Calculated properties

Formula & Symmetry & experiment & Method & Volume [Å³/atom] \\
\hline
La$_{10}$ZnSi$_5$ & Fmm2 & - & r2SCAN & 28.5 \\
Tl$_2$PuBr$_6$ & P2$_1$/c & - & r²SCAN+U & 36.4 \\
Rb$_4$RhSbBr$_{12}$ & P4/mmm & - & r²SCAN+rVV10 & 31.5 \\
Ba$_2$La$_2$CoTe$_2$O$_{12}$ & R$\bar{3}$ & - & r²SCAN+U & 13.8 \\
Ba3CdNb2O9 & P-3m1 & - & r2SCAN & 14.6 \\
Ca3Ni2In5 & P4/mbm & - & r2SCAN & 22.6 \\
La$_2$Zn$_3$In & Fmmm & - & r2SCAN & 24.6 \\
NbFeIrZn & F$\bar{4}$3m & - & r2SCAN & 14.4 \\
CrNi2Ir & Pmm2 & - & r2SCAN & 12.0 \\
ScGa$_2$ & Cmmm & ScGa2 (Imma): volume 18.06 Å³/atom (diffraction) & r2SCAN & 17.7 \\
AmSe$_2$At$_2$ & P$\bar{1}$ & - & r²SCAN+rVV10 & 36.1 \\
RhPd$_4$Pt$_3$ & Pmm2 & - & r2SCAN & 15.0 \\